{"formula": "CsLa2CuTeS3", "sg": "Cmcm", "xc": "r2SCAN", "average volume per atom [Å³/atom]": 30.1}
{"formula": "epsilon-FeO(OH)", "sg": "Pmn21", "xc": "r2SCAN+U", "average volume per atom [Å³/atom]": 8.3, "expt.": "volume 8.19 Å³/atom (diffraction)"}
{"formula": "niobium oxytribromide", "sg": "No. 44", "xc": "r2SCAN+D4", "computed Kane energy EP of the lowest direct interband transition [eV]": 0.32}
{"formula": "intermetallic TiVNiBe3", "sg": "No. 160", "xc": "PBE", "average volume per atom [Å³/atom]": 10.8}
{"formula": "La3Be2Ga3WO14", "sg": "No. 150", "xc": "PBEsol", "net magnetization [Bohr magnetons per atom]": 0.00}
{"formula": "orthorhombic lanthanum tantalate", "xc": "at 0 K, r2SCAN", "largest clamped electro-optic coefficient [pm/V]": 14.52, "maximum clamped electro-optic figure of merit n³r [pm/V]": 149.5, "maximum ratio of clamped n³r to the dielectric constant in the field direction [pm/V]": 3.60}
{"formula": "RbLiMoO4", "sg": "Pc", "xc": "r2SCAN", "theoretical density [g/cc]": 3.18, "energy above the lowest-energy combination of other phases [meV atom⁻¹]": 5, "energy of cohesion [eV/atom]": 5.07}
{"formula": "lithium iridium antimonide Li6Ir3Sb", "sg": "No. 162", "xc": "r2SCAN", "theoretical density [g/cc]": 7.71, "energy above the lowest-energy combination of other phases [meV atom⁻¹]": 225, "energy of cohesion [eV/atom]": 3.58, "DOS at EF [per eV per atom]": 0.56}
{"formula": "scandium tungsten oxide Sc2WO6", "sg": "No. 162", "xc": "r2SCAN", "theoretical density [g/cc]": 6.05, "energy of cohesion [eV/atom]": 6.77}
{"formula": "SrInON", "sg": "No. 186", "xc": "r2SCAN", "net magnetization [Bohr magnetons per atom]": 0.00}
{"formula": "RbNa2AgO2", "sg": "Pnnm", "case": "temperature: 300", "xc": "Boltzmann equation in PET-MAD, on a structure that the potential relaxed and DFT didn't", "wave-like tunneling fraction of κL at 300 K from the Boltzmann transport equation with a machine learning potential [%]": 12, "τ_4ph⁻¹/τ_tot⁻¹ for heat-carrying phonons at T = 300 K (machine-learned potential, Boltzmann equation) [%]": 16, "phonon mean-free-path at a normalised accumulated thermal conductivity of 0.5 at 300 K (Peierls–Boltzmann equation, ML interatomic potential) [nm]": 6.8}
{"formula": "RhTeCl", "sg": "No. 12", "xc": "r2SCAN, of the electrons alone", "optical birefringence": 0.751, "index of refraction (n)": 3.149}
{"formula": "lithium bismuth oxide LiBiO2", "sg": "No. 15", "xc": "r2SCAN", "electron effective mass for density of states calculations [m0]": 2.08, "smallest principal value of the conduction-band effective mass tensor [m0]": 0.25, "m*e along the heaviest axis [m0]": 24.83, "energy separation to the next conduction band at the CBM [eV]": 0.07, "m*_DOS,h [m0]": 4.30, "hole effective mass in the lightest direction [m0]": 1.46}
{"formula": "yttrium copper silicide YCuSi", "sg": "No. 109", "xc": "r2SCAN", "theoretical density [g/cc]": 5.33, "energy above the lowest-energy combination of other phases [meV atom⁻¹]": 32, "energy of cohesion [eV/atom]": 4.93, "DOS at EF [per eV per atom]": 0.58}
{"formula": "intermetallic RhCuBe2", "sg": "No. 225", "xc": "isotropic Eliashberg theory in r2SCAN", "isotropic Eliashberg Tc (r2SCAN) [K]": 0.0}
{"formula": "intermetallic BaPtSn3", "sg": "No. 107", "xc": "PBEsol", "ρel-ph (T = 300 K, lowest-resistivity direction) [μΩ-cm]": 18.69, "resistivity anisotropy ρ_max/ρ_min": 1.43, "electron-phonon resistivity at 77 K in the Ziman approximation [μΩ-cm]": 4.21, "temperature coefficient of the phonon-limited resistivity at 300 K [% per K]": 0.35, "Drude scattering time τ at 300 K [fs]": 13.3, "PBEsol plasma energy [eV]": 4.21}
{"formula": "rhenium ruthenium aluminum silicide Re5RuAlSi3", "sg": "No. 99", "xc": "r2SCAN", "net magnetization [Bohr magnetons per atom]": 0.00}
{"formula": "intermetallic Li2HgCd", "sg": "No. 225", "xc": "linear response in r2SCAN", "e-ph coupling parameter λ from the r²SCAN meta-GGA": 0.59}
{"formula": "Mg2SbN3", "sg": "Cmcm", "xc": "r2SCAN+rVV10", "formation energy per atom [eV/atom]": -0.49}
{"formula": "Rb2WO4", "sg": "Fddd", "xc": "G0W0@r2SCAN, before the exciton", "computed QP gap Eg (G₀W₀, no e–h interaction) [eV]": 7.17}
{"formula": "SrNbO2N", "sg": "Ima2", "xc": "r2SCAN", "me* [m0]": 0.33}
{"formula": "intermetallic Zr7Zn", "sg": "No. 35", "xc": "PBEsol", "theoretical density [g/cc]": 6.86, "DOS at EF [per eV per atom]": 1.09}
{"formula": "intermetallic Ru2VGa", "sg": "No. 63", "xc": "r2SCAN", "theoretical density [g/cc]": 10.04, "energy of cohesion [eV/atom]": 5.55, "DOS at EF [per eV per atom]": 0.135}
{"formula": "zirconium tin fluoride ZrSn6F16", "sg": "No. 15", "xc": "r2SCAN+rVV10", "average volume per atom [Å³/atom]": 16.1}
{"formula": "InAlN2", "sg": "Pmc21", "xc": "r2SCAN", "formation energy per atom [eV/atom]": -0.83}
{"formula": "BaCdOTe", "sg": "Cmc21", "case": "gap: own, wavelength: 589, thickness: 500", "xc": "r2SCAN", "589 nm birefringence": 0.356}
{"formula": "rucklidgeite (PbBi2Te4)", "xc": "optB86b-vdW", "net magnetization [Bohr magnetons per atom]": 0.00}
{"formula": "intermetallic HfZr3", "sg": "No. 221", "case": "compare: mixture", "xc": "RPBE against the same mixture", "energy above the competing-phase mixture (RPBE) [meV atom⁻¹]": 69}
{"formula": "ThTcPO", "sg": "No. 129", "xc": "PBEsol, Reuss's bound at 300 K", "bulk modulus in the Reuss approximation at 300 K calculated with the PBEsol functional [GPa]": 163}
{"formula": "intermetallic NiZn3", "sg": "No. 225", "xc": "r2SCAN", "average volume per atom [Å³/atom]": 12.6}
{"formula": "yttrium indium oxide Y3InO6", "sg": "No. 206", "xc": "r2SCAN", "average volume per atom [Å³/atom]": 14.5}
{"formula": "Ta2ZnC", "sg": "P63/mmc", "xc": "PBEsol", "net magnetization [Bohr magnetons per atom]": 0.00}